neodymium manganese oxide Nd2MnO4 (#139)
functional: LDA+U
remark: doubtful: the cells may be in different spin or electronic states, so their differences needn't come from the stated change
net magnetic moment μ: 1.36 μB/atom

strontium hafnium ruthenium oxide Sr2HfRuO6 (#12), biaxially strained by +3% in the (001) plane
functional: MS2
net magnetic moment μ: 0.20 μB/atom

SRO (#140)
functional: rev-vdW-DF2
net magnetic moment μ: 0.36 μB/atom
experiment: SrRuO3 (Pnma): net moment = 0.324 μB/atom (roughly, extrapolated to 0 K, by SQUID magnetometry, on a single crystal)

sodium titanium vanadium oxide Na6TiVO7 (#7)
functional: PBE+U
net magnetic moment μ: 0.07 μB/atom

cubic GaMn3 (#225), biaxially strained by -0.5% in the (001) plane
functional: PBE
remark: not the ground state
net magnetic moment μ: 0.97 μB/atom
experiment: GaMn3 (cubic D0_3, Fm-3m): saturation moment per atom = 0.133 μB (film, 300 K, on V-buffered MgO, possible atomic disorder)

CoPtAl intermetallic (#216)
functional: PBEsol
net magnetic moment μ: 0.59 μB/atom

Bh PtCo (#187)
functional: WC
net magnetic moment μ: 1.10 μB/atom
experiment: PtCo (L1_0, P4/mmm): saturation moment per atom = 0.95 μB (sample only partially ordered, neutron diffraction)

V2Hf3S2Se8 (#156), uniaxially strained by +1.6% along [1-100]
functional: PBE+D3(BJ)
net magnetic moment μ: 0.14 μB/atom

Co2AgAu intermetallic (#187), uniaxially strained by +2.25% along [1-100]
functional: PBEsol
net magnetic moment μ: 0.91 μB/atom

magnesium copper oxide MgCu3O4 (#215)
functional: vdW-DF-cx
net magnetic moment μ: 0.26 μB/atom

Mn3Fe3Ge2 (P-6m2), -1.5% uniaxial strain along [0001]
functional: PBEsol
net magnetic moment μ: 1.28 μB/atom

Fe2CoNi (P2/m)
functional: RPBE
net magnetic moment μ: 1.82 μB/atom

CuCo2Pd intermetallic (#99)
functional: LDA
net magnetic moment μ: 0.84 μB/atom

B2 FeCo, uniaxially strained by -2% along [110]
functional: WC
net magnetic moment μ: 2.25 μB/atom
experiment: unstrained FeCo (Pm-3m): saturation moment per atom = 2.42 μB (ordered alloy)

lithium iron(II) chloride (#65)
functional: HSE06
net magnetic moment μ: 0.57 μB/atom

lead bismuth vanadium oxide Pb2BiVO6 (#123)
functional: HSE06
remark: not the ground state
net magnetic moment μ: 0.11 μB/atom